Calculated properties

formula	space group	case	theory	remark	result	experimental value
NbSnPtTe6	R3	-	optB88-vdW	-	mean atomic volume 31.1 Å3/atom	-
GaTaO4	P1, #1	-	HSE12	doubtful: it includes the strain energy of another functional's geometry	relative energy E_rel (reference: P2/c ordering) 42.34 meV atom⁻¹	-
fluorite-type SnO2	Fm-3m	-	HSE12	-	calculated min. direct gap 3.670 eV	SnO2 (rutile, P42/mnm): band gap = 3.7 eV
PdCu	Pmmn, #59	-	DFT-LDA	-	mean atomic volume 12.7 Å3/atom	PdCu (Pm-3m): volume = 13.34 Å³/atom (diffraction)
V2GeO6	C2/m, #12	spins ferromagnetic	WC	-	net spin moment 0.22 μ_B/atom	-
NaSn2Te3	Immm, #71	-	DFT-LDA	doubtful: it includes the strain energy of another functional's geometry	heat of formation -0.44 eV/atom	-
BaMgF4	Cmcm, #63	+1% uniaxial strain along [010]	MACE-MPA-0 (machine-learned potential)	-	total energy per atom referenced to zero strain 0.243 meV atom⁻¹; uniaxial normal stress (compression negative) 0.510 GPa	-
Sc2InS	R-3m, #166	+1.5% uniaxial strain along [1-100]	r2SCAN+D3(BJ)-ATM	-	electronic density of states near the Fermi level (within about 0.2 eV) 0.482 states/eV per atom; average electron speed at the Fermi level 4.043 10⁵ m/s; total energy per atom referenced to zero strain 1.446 meV atom⁻¹; uniaxial normal stress (compression negative) 1.432 GPa	-
CuAu-type InGaP2	-	-1.2% biaxial strain in the (001) plane	GFN1-xTB (tight binding)	-	total energy per atom referenced to zero strain 2.134 meV atom⁻¹; mean in-plane normal stress in the tension-positive convention -1.196 GPa	-
WIrCoCu	F-43m, #216	at 6 GPa	HSE06 hybrid DFT	-	calculated band gap 0.00 eV	-
YRhH6	R-3m	-3% uniaxial strain along [0001]	HSE06 hybrid DFT	-	calculated band gap 2.00 eV	-
Cs3RhH6	Fm-3m, #225	-	PET-MAD-S 1.6 (machine-learned potential)	-	Voigt–Reuss–Hill shear modulus 16.25 GPa; VRH Young's modulus 39.84 GPa; VRH Poisson's ratio 0.226; longitudinal wave velocity of the polycrystalline aggregate 3.191 km/s; transverse sound velocity vt of the polycrystalline aggregate 1.900 km/s; Debye temperature from elastic constants 235.8 K	-
Fe3Mn2Pt4Ag3	P2/m, #10	-	HSE06 hybrid DFT	doubtful: it includes the strain energy of another functional's geometry	heat of formation -0.21 eV/atom	-
Rb2HfCl4Br2	C2/m, #12	-	DFT (PBEsol)	doubtful	CBM effective mass 1.42 m₀	-
Sn5SSe9	P3m1, #156	-	HSE06+D3(BJ)	-	calculated band gap 1.29 eV	-
AsTe	Cmcm, #63	-	r2SCAN+rVV10	-	electronic density of states near the Fermi level (within about 0.2 eV) 0.454 states/eV per atom	-
Mn2Co3Al	Cmmm, #65	+0.5% uniaxial strain along [001]	DFT (PBEsol)	-	calculated band gap 0.00 eV	-
YAg3Sb2	P-3m1, #164	-	r2SCAN meta-GGA	-	heat of formation -0.40 eV/atom	-
C2H4N4	P2_1/c, #14	-	evGW0@PBEsol	-	calculated band gap 7.66 eV	-
CSe2	Pa-3, #205	at 1 GPa	r2SCAN+rVV10	-	hole eff. mass (directional harmonic avg.) 0.962 m₀	-
K3Ag2AuAs2	C2/m	+2.4% biaxial strain in the (001) plane	r2SCAN meta-GGA	doubtful	CBM effective mass 0.32 m₀	-
Pb2SeS3	Pmc21	-	HSE06 hybrid DFT	doubtful: it includes the strain energy of another functional's geometry	heat of formation -0.31 eV/atom	-
ScNbCo4	F-43m	-	MACE-MPA-0 (machine-learned potential)	without LO-TO splitting	maximum zone-center phonon frequency (no LO-TO splitting) 303 1/cm	-
Nb3Ti2Mo2	R-3m, #166	-	DFT (PBEsol)	without LO-TO splitting	maximum zone-center phonon frequency (no LO-TO splitting) 245 1/cm	-
CuInSn6	R-3	-3.6% uniaxial strain along [1-100]	DFT-LDA	doubtful	electronic density of states near the Fermi level (within about 0.2 eV) 0.420 states/eV per atom; total energy per atom referenced to zero strain -7.340 meV atom⁻¹	-
WNb4	C2/m, #12	-	MACE-MPA-0 (machine-learned potential)	-	heat of formation -0.01 eV/atom	-
Sc6S2OSe6	Imm2, #44	-	HSE06 hybrid DFT	-	density 2.844 g cm⁻³; mean NN distance 2.352 Å; lattice parameter along the a axis 12.12 Å; unit-cell parameter b 12.67 Å; c-axis length 6.263 Å; avg. 1NN shell distance (Sc site) 2.462 Å	-
NbPt6Ga	P4/mmm	-	r2SCAN meta-GGA	-	electronic density of states near the Fermi level (within about 0.2 eV) 0.276 states/eV per atom; Voigt–Reuss–Hill shear modulus 90.89 GPa; VRH Young's modulus 243.3 GPa; elastic stiffness constant C11 348.8 GPa; elastic stiffness constant C12 206.0 GPa; elastic stiffness constant C13 201.7 GPa	-
MnNiSe2O8	P-3m1, #164	-	HSE12s	not the ground state	hole eff. mass (directional harmonic avg.) 1.667 m₀; Voigt–Reuss–Hill shear modulus 35.57 GPa; VRH Young's modulus 94.87 GPa; elastic stiffness constant C11 188.3 GPa; elastic stiffness constant C12 91.38 GPa; elastic stiffness constant C13 57.27 GPa	-
TiTa2VS8	P2/m, #10	on the lattice of HfTa2VS8	r2SCAN+rVV10	-	electronic density of states near the Fermi level (within about 0.4 eV) 0.436 states/eV per atom; spin polarisation near the Fermi level 33.88 %; largest atomic spin magnetic moment 1.665 μB	-
Ga5AlAs2Sb4	C2, #5	-	r2SCAN meta-GGA	-	hole eff. mass (directional harmonic avg.) 0.102 m₀	-
LiGaC	P6_3/mmc, #194	-	r2SCAN meta-GGA	-	heat of formation 0.15 eV/atom	-